Simulation summary

With r2SCAN, we obtain for the La-Cu-Ag compound LaCu4Ag2 (space group I4/mmm, No. 139) a theoretical energy band gap of 0.00 eV.
With TASK, we obtain for tantalum pentoxide (Ta2O5) (space group Pmmn, No. 59) (-1.6% equibiaxial strain in (100)) a theoretical energy band gap of 3.22 eV. Measurements on unstrained Ta2O5 (Amm2) find a band gap of 4.0 eV (powder, diffuse reflectance).
Calculations on the Ca-Mg-In compound CaMgIn (space group I4/mmm, No. 139) with HSE06 yield a theoretical energy band gap of 0.00 eV.
Calculations on ordered GaAs0.5Sb0.5 (space group Cm, No. 8) (uniaxial strain ∥ [100]: -3%) with HSE06 yield a theoretical energy band gap of 0.81 eV. Experiment gives unstrained GaAs0.5Sb0.5 (alloy, F-43m) a band gap of 0.81 eV.
Calculations on ZnAgSbO4 (space group I-4, No. 82) with PBEsol+U yield a theoretical energy band gap of 0.31 eV.
With LDA, we obtain for the lithium copper aluminum selenide LiCuAl2Se4 (space group I-4, No. 82) a theoretical energy band gap of 1.78 eV.
Calculations on ordered Mg0.75Zn0.25Se (space group Amm2, No. 38) (+1% equibiaxial strain in (010)) with HSE06 yield a theoretical energy band gap of 3.08 eV.
With MS2, we obtain for AuBC4N4 (space group P-43m, No. 215) a theoretical energy band gap of 4.12 eV.
Calculations on ordered Ge0.75Si0.25O2 (space group Pmmm, No. 47) with HSE06 yield a theoretical energy band gap of 4.38 eV.
With rVV10, we obtain for the tin zinc selenide SnZnSe2 (space group R3m, No. 160) (at 1 GPa) a theoretical energy band gap of 0.47 eV.
Calculations on the cadmium manganese iodide Cd2MnI6 (space group P-31m, No. 162) with DSH yield a theoretical energy band gap of 3.88 eV.
Calculations on AlSeCl (space group P-1, No. 2) with rMS-RPBEl yield a theoretical energy band gap of 3.88 eV.
Calculations on Ge3Si (space group R3m) (-1% biaxial strain in the (0001) plane) with evGW0@r²SCAN yield a theoretical energy band gap of 0.92 eV.
Calculations on BiTl2YSe2S2 (space group P2/m, No. 10) with r2SCAN yield a theoretical energy band gap of 0.95 eV.
With HSE06, we obtain for BiSb3Nb4O16 (space group P1, No. 1) a theoretical energy band gap of 3.50 eV.
With LDA, we obtain for Mg2Cd3S4Se (space group Imm2) (+1.5% biaxial strain in the (001) plane) a theoretical energy band gap of 1.43 eV.